Crystal	Space group	Case	Theory	Remark	Result	experiment
Nb₂SnTi	F4̄3m, no. 216	-	r2SCAN	-	cell length a 6.633 angstrom; ρ_calc 8.021 g/cm3; mean nearest-neighbor separation 2.872 angstrom; shortest interatomic distance 2.872 angstrom	-
Ag₃Ni₅	Cmmm, no. 65	-	PBEsol	-	cell length a 7.372 angstrom; length of lattice vector b 7.500 angstrom; lattice parameter c 3.673 angstrom; ρ_calc 10.09 g/cm3; mean nearest-neighbor separation 2.572 angstrom; average distance from Ni to its 12 nearest neighbors 2.613 angstrom	-
A15 AuZr₃	-	In(Au) center, sublattice concentration 1/8	r2SCAN	-	cell length a 5.523 angstrom; average distance from the dopant site to its 12 nearest neighbors 3.131 angstrom; change in average atomic volume 0.823 %	-
Al₅PSb₄	R3m, no. 160	-	HSE06	-	cell length a 4.264 angstrom; lattice parameter c 52.31 angstrom; ρ_calc 3.948 g/cm3; mean nearest-neighbor separation 2.575 angstrom; shortest interatomic distance 2.377 angstrom	-
PtAg5	-	(10-10) film, about 13 Å thick ({11-20} on the underlying hexagonal axes)	PBEsol	-	cell length a 4.673 angstrom; length of lattice vector b 4.920 angstrom; mean nearest-neighbor separation 2.775 angstrom; height difference Δz between the highest and lowest atoms 11.26 angstrom	-
HBiSe2O6	Cmc21	-	rVV10	-	cell length a 5.779 angstrom; length of lattice vector b 6.786 angstrom; lattice parameter c 17.47 angstrom; ρ_calc 4.497 g/cm3; mean nearest-neighbor separation 1.637 angstrom; average interlayer distance d 8.736 angstrom	-
trigonal Se	P3121	Mn substituting for Se, 11.1% Mn	rVV10	-	cell length a 3.763 angstrom; lattice parameter c 5.803 angstrom; average distance from the dopant site to its 2 nearest neighbors 2.508 angstrom; change in average atomic volume -11.38 %	-
titanite-type CaGe₂O₅	C2/c, no. 15	Ga(Ge) center (6-fold site), sublattice concentration 1/8	r2SCAN	-	cell length a 6.564 angstrom; length of lattice vector b 8.822 angstrom; lattice parameter c 6.966 angstrom; average distance from the dopant site to its 6 nearest neighbors 1.969 angstrom; change in average atomic volume 1.226 %	-
Cu2GeTe3	Cm	Be substituting for Ge, 1 in 5	r2SCAN	-	cell length a 7.291 angstrom; length of lattice vector b 12.60 angstrom; lattice parameter c 4.173 angstrom; average distance from the dopant site to its 4 nearest neighbors 2.469 angstrom; change in average atomic volume -2.385 %	-
cubic tricopper nitride	-	vanadium-for-Cu substitution, sublattice concentration 1/24	r2SCAN	-	cell length a 3.795 angstrom; average distance from the dopant site to its 2 nearest neighbors 1.930 angstrom; change in average atomic volume 0.431 %	-
In₃Ti₂	P4/m, no. 83	Ta(Ti) center, sublattice concentration 1/12	r2SCAN	-	cell length a 6.756 angstrom; lattice parameter c 4.324 angstrom; average distance from the dopant site to its 12 nearest neighbors 3.030 angstrom; change in average atomic volume -0.005 %	-
TiNi6Al	P4/mmm	-	r2SCAN	-	cell length a 3.564 angstrom; lattice parameter c 7.017 angstrom; ρ_calc 7.954 g/cm3; mean nearest-neighbor separation 2.493 angstrom; average distance from Al to its 12 nearest neighbors 2.497 angstrom	-
AgPd₂Zr	P4/mmm, no. 123	-	r2SCAN	-	cell length a 3.446 angstrom; lattice parameter c 5.790 angstrom; ρ_calc 9.947 g/cm3; mean nearest-neighbor separation 2.834 angstrom; shortest interatomic distance 2.833 angstrom	-
Ga₃Ir₄La₂Sc	C222, no. 21	Ag(Ir) center (site 3 of 3), sublattice concentration 1/12	r2SCAN	-	cell length a 6.025 angstrom; length of lattice vector b 6.026 angstrom; lattice parameter c 10.89 angstrom; average distance from the dopant site to its 5 nearest neighbors 2.775 angstrom; change in average atomic volume 1.228 %	-
Ge₃Na₂P₃	P1̄, no. 2	-	r2SCAN	-	cell length a 3.619 angstrom; length of lattice vector b 8.980 angstrom; lattice parameter c 11.38 angstrom	-
VNi2Ga	Fm-3m	Mo substituting for V, 1 in 8	r2SCAN	-	cell length a 5.756 angstrom; average distance from the dopant site to its 8 nearest neighbors 2.545 angstrom; change in average atomic volume 0.787 %	-
GaAl5P5As	Pm	Sb substituting for P (site 3 of 5), 1 in 10	r2SCAN	-	cell length a 6.814 angstrom; length of lattice vector b 3.935 angstrom; lattice parameter c 9.643 angstrom; average distance from the dopant site to its 4 nearest neighbors 2.565 angstrom; change in average atomic volume 3.186 %	-
WMo2Se2Te4	P-6m2	-	r2SCAN+rVV10	-	cell length a 3.451 angstrom; lattice parameter c 21.53 angstrom	-
Cd3HgSe2Te2	Cm	-	r2SCAN	-	cell length a 16.60 angstrom; length of lattice vector b 4.495 angstrom; lattice parameter c 7.761 angstrom	-
AlInPSb	P222₁, no. 17	Sn(Sb) center, sublattice concentration 1/8	r2SCAN	-	cell length a 6.020 angstrom; length of lattice vector b 6.083 angstrom; lattice parameter c 5.960 angstrom; average distance from the dopant site to its 4 nearest neighbors 2.692 angstrom; change in average atomic volume 0.060 %	-
Al₂Ti	Cmmm, no. 65	Cu(Al) center (site 3 of 3), sublattice concentration 1/24	r2SCAN	-	cell length a 3.907 angstrom; length of lattice vector b 12.01 angstrom; lattice parameter c 3.991 angstrom; average distance from the dopant site to its 12 nearest neighbors 2.789 angstrom; change in average atomic volume -0.665 %	-
PtAuGa2	Pmc21	-	r2SCAN	-	cell length a 3.555 angstrom; length of lattice vector b 6.423 angstrom; lattice parameter c 5.858 angstrom; ρ_calc 13.20 g/cm3; mean nearest-neighbor separation 2.536 angstrom; average distance from Au to its 10 nearest neighbors 2.815 angstrom	-
IrO₄Ru	Cmmm, no. 65	-	r2SCAN	-	cell length a 6.335 angstrom; length of lattice vector b 6.340 angstrom; lattice parameter c 3.137 angstrom	-
Ir₂Zr	I4₁/amd, no. 141	Nb(Zr) center, sublattice concentration 1/8	r2SCAN	-	cell length a 3.947 angstrom; lattice parameter c 24.76 angstrom; average distance from the dopant site to its 12 nearest neighbors 2.840 angstrom; change in average atomic volume -0.752 %	-
Rb2Sb2Al2O7	P-3m1	S substituting for O (5-fold site), 1 in 14	HSE06	-	cell length a 5.759 angstrom; lattice parameter c 8.834 angstrom; average distance from the dopant site to its 2 nearest neighbors 2.324 angstrom; change in average atomic volume 5.567 %	-
Cu₂O₁₀P₂U	C2/m, no. 12	-	PBEsol	-	cell length a 14.12 angstrom; length of lattice vector b 5.775 angstrom; lattice parameter c 5.040 angstrom	a = 14.04, b = 5.76, c = 5.028 Å (on the paper's own axes)
Al₃Ga₂PtSc₃	P6̄2m, no. 189	-	r2SCAN	-	cell length a 6.677 angstrom; lattice parameter c 4.110 angstrom	-
Fe₂OSe₂Sr	Pmmn, no. 59	Ba(Sr) center, sublattice concentration 1/4	r2SCAN	not the ground state	cell length a 3.958 angstrom; length of lattice vector b 9.592 angstrom; lattice parameter c 6.713 angstrom; average distance from the dopant site to its 2 nearest neighbors 2.653 angstrom; change in average atomic volume 2.342 %	-
MgNiSi	Pnma, no. 62	-	r2SCAN	-	cell length a 6.350 angstrom; length of lattice vector b 3.956 angstrom; lattice parameter c 6.716 angstrom	-
Ga₄In₅Zn	C2/m, no. 12	-	r2SCAN	-	cell length a 17.60 angstrom; length of lattice vector b 3.313 angstrom; lattice parameter c 7.813 angstrom; ρ_calc 6.856 g/cm3; mean nearest-neighbor separation 2.850 angstrom; cell angle beta (conventional cell) 102.4 degrees	-
HfSn4SSe9	Cm	-	HSE06+D3	-	cell length a 14.38 angstrom; length of lattice vector b 3.779 angstrom; lattice parameter c 14.52 angstrom; ρ_calc 5.880 g/cm3; mean nearest-neighbor separation 2.661 angstrom; cell angle beta (conventional cell) 91.94 degrees	-
MoSTe	P-6m2	-	r2SCAN+rVV10	-	cell length a 3.346 angstrom; lattice parameter c 13.33 angstrom	-